DFT results

[LDA] Ni4YB (P6/mmm, No. 191), +1.2% isotropic strain within the (10-10) plane: density of states within about 0.4 eV of the Fermi level = 0.555 states/eV per atom, energy relative to the unstrained cell = 3.763 meV/atom, mean in-plane stress, positive in tension = 4.188 GPa
[LAK] Al6P5N (P31m), -1.2% biaxial strain in the (0001) plane: energy relative to the unstrained cell = 4.199 meV/atom, mean in-plane stress, positive in tension = -3.019 GPa
[WC] Ta4GeC3 (P-43m, No. 215): volume = 16.0 Å³/atom
[PBE] Ni13Ho4C4 (Cmmm, No. 65): volume = 12.8 Å³/atom
[AM05] Ti4LiNaO8 (F-43m, No. 216) (remark: doubtful: it includes the strain energy of another functional's geometry): energy of formation = -2.95 eV/atom
[r2SCAN] WMoZn6N8 (Pm, No. 6), +1% isotropic strain within the (010) plane: volume = 12.3 Å³/atom
[LDA] bismuth telluride (Bi2Te3) (R-3m, No. 166): elastic constant C33 = 70.74 GPa, elastic constant C44 = 46.08 GPa, Poisson's ratio (Hill average) = 0.264; vs experiment: C33 47.68 GPa (single crystal, 300 K), C44 27.4 GPa (at room temperature, on a single crystal)
[PET-OMAD-S (machine-learned potential)] Al10MoW (P312, No. 149) (remark: without LO-TO splitting): top optical phonon = 393 cm-1